DFT results

Task: estimate the B3PW91 result for orthorhombic ordered In0.25Ga0.75P0.25Sb0.75 (space group No. 38).
Answer: calculated width of the largest electronic gap close to EF 0.822 eV and calculated E_gap (HOMO-LUMO) 0.822 eV

Q: What does GGA-PBEsol give for γ-Ge3N4 (space group No. 227)?
A: The calculated width of the largest electronic gap close to EF is 2.124 eV and the calculated E_gap (HOMO-LUMO) is 2.124 eV.

Measurements on undoped RbCl (NaCl type, Fm-3m) find a band gap of 8.2 eV.
Q: What does HSE give for a bromine-on-chlorine substitution (site 2 of 2) in rhombohedral RbCl (space group No. 160) (1 out of 14)?
A: The calculated width of the largest electronic gap close to EF is 5.808 eV and the calculated E_gap (HOMO-LUMO) is 5.808 eV.

Task: estimate the HSE result for a barium-on-yttrium substitution in tetragonal YAgSe2 (space group No. 113) (25% Ba doping).
Answer: calculated width of the largest electronic gap close to EF 1.802 eV and calculated E_gap (HOMO-LUMO) 0.000 eV

Q: What does HSE give for RbCuO2 (space group C2/c)?
A: The calculated width of the largest electronic gap close to EF is 3.004 eV and the calculated E_gap (HOMO-LUMO) is 3.004 eV.

Task: estimate the sX-LDA result for a molybdenum-on-titanium substitution in ilmenite-type NiTiO3 (1 out of 8) (remark: not the ground state; doubtful).
Answer: calculated width of the largest electronic gap close to EF 2.248 eV, calculated E_gap (HOMO-LUMO) 1.717 eV, cell spin magnetic moment 14 μB and maximum local spin moment 1.808 μB

In the lab, Ga2O3 (C2/m) shows a band gap of 4.8 eV.
Q: What does DD-r²SCANH give for beta-Ga2O3 (space group No. 12)?
A: The calculated width of the largest electronic gap close to EF is 5.503 eV and the calculated E_gap (HOMO-LUMO) is 5.503 eV.

Task: estimate the TASK result for a neutral oxygen monovacancy (3-fold site) in monoclinic VNbO4 (space group No. 15) (24-atom simulation cell).
Answer: calculated width of the largest electronic gap close to EF 0.267 eV and calculated E_gap (HOMO-LUMO) 0.267 eV

Q: What does HSE give for Cs4Au2AsBi (space group Amm2)?
A: The calculated width of the largest electronic gap close to EF is 1.442 eV and the calculated E_gap (HOMO-LUMO) is 1.442 eV.

Task: estimate the HSE result for a bismuth-on-arsenic substitution (next to 1 Al, 1 Ga and 2 In) in monoclinic InGaAlAs3 (space group No. 5) (1 out of 18).
Answer: calculated width of the largest electronic gap close to EF 1.047 eV and calculated E_gap (HOMO-LUMO) 1.047 eV

Task: estimate the HSE result for a lead-on-copper substitution in orthorhombic BaScCuSe3 (space group No. 63) (25% Pb doping).
Answer: calculated width of the largest electronic gap close to EF 1.060 eV and calculated E_gap (HOMO-LUMO) 0.000 eV

Measurements on undoped MgGeO3 (Pbca) find an optical gap of 5.68 eV (polycrystal, 295 K, diffuse reflectance).
Q: What does TASK give for Ta substituting for Mg in post-perovskite MgGeO3 (space group Cmcm) (1 in 6) (remark: doubtful)?
A: The calculated width of the largest electronic gap close to EF is 0.815 eV.

Q: What does vdW-DF give for a vanadium-on-magnesium substitution (6-fold site) in ordered inverse spinel Mg2TiO4 (1 out of 8)?
A: The calculated width of the largest electronic gap close to EF is 2.555 eV and the calculated E_gap (HOMO-LUMO) is 0.503 eV.

Task: estimate the TM result for a selenium-on-tellurium substitution (next to 4 Pb and 2 Sn) in orthorhombic Pb3SnTe4 (space group No. 65) (1 out of 16) (remark: doubtful: the cells may differ in a second way, such as a distortion that only some of them made, so their differences needn't come from the stated change).
Answer: calculated width of the largest electronic gap close to EF 0.498 eV and calculated E_gap (HOMO-LUMO) 0.498 eV

In experiments on undoped V2O5 (Pmmn), the band gap is 2.34 eV.
Task: estimate the HSE result for a bromine-on-oxygen substitution (1-fold site) in alpha-V2O5 (space group No. 59) (1 out of 20).
Answer: calculated width of the largest electronic gap close to EF 1.359 eV, calculated E_gap (HOMO-LUMO) 0.989 eV, cell spin magnetic moment 1 μB and maximum local spin moment 0.862 μB

In the lab, undoped LiYF4 (scheelite, I41/a) shows a band gap of 10.3 eV (single crystal).
Task: estimate the r²SCAN0 result for a lanthanum-on-yttrium substitution in tetragonal LiYF4 (space group No. 88) (1 out of 4).
Answer: calculated width of the largest electronic gap close to EF 11.31 eV and calculated E_gap (HOMO-LUMO) 11.31 eV

Q: What does r²SCAN0 give for a ruthenium-on-rhenium substitution in tetragonal ReSTe (space group No. 119) (1 out of 8)?
A: The calculated width of the largest electronic gap close to EF is 0.996 eV, the calculated E_gap (HOMO-LUMO) is 0.996 eV, the cell spin magnetic moment is 1 μB and the maximum local spin moment is 0.438 μB.

In the lab, CdSe (P63mc) shows a band gap of 1.7 eV (300 K).
Q: What does PBEsol+D3(BJ) give for rhombohedral CdSe (space group No. 160)?
A: The calculated width of the largest electronic gap close to EF is 0.460 eV and the calculated E_gap (HOMO-LUMO) is 0.460 eV.

Task: estimate the HSE result for a tellurium-on-arsenic substitution in orthorhombic ordered GaP0.5As0.25Sb0.25 (space group No. 17) (1 out of 4).
Answer: calculated width of the largest electronic gap close to EF 1.066 eV and calculated E_gap (HOMO-LUMO) 0.000 eV

Task: estimate the revTPSS result for trigonal In2AlP3 (space group No. 156).
Answer: calculated width of the largest electronic gap close to EF 1.273 eV and calculated E_gap (HOMO-LUMO) 1.273 eV

Task: estimate the HSEsol result for a neutral arsenic monovacancy in monoclinic BaScAsO5 (space group No. 15) (32-atom simulation cell).
Answer: calculated width of the largest electronic gap close to EF 3.457 eV, calculated E_gap (HOMO-LUMO) 1.261 eV, cell spin magnetic moment 1 μB and maximum local spin moment 0.440 μB

Q: What does DSH give for a tellurium-on-selenium substitution in tetragonal Cd4AsSe2I (space group No. 121) (1 out of 8)?
A: The calculated width of the largest electronic gap close to EF is 1.566 eV and the calculated E_gap (HOMO-LUMO) is 1.566 eV.

Task: estimate the HSE result for a neutral oxygen monovacancy (next to 1 Ge and 2 Zr) in monoclinic Zr2TiGeO8 (space group No. 12) (36-atom simulation cell).
Answer: calculated width of the largest electronic gap close to EF 3.310 eV and calculated E_gap (HOMO-LUMO) 3.310 eV

Q: What does HSE give for Pb substituting for Ga (site 1 of 2) in CdGa2Se2Te2 (space group P1) (25% Pb)?
A: The calculated width of the largest electronic gap close to EF is 0.373 eV and the calculated E_gap (HOMO-LUMO) is 0.000 eV.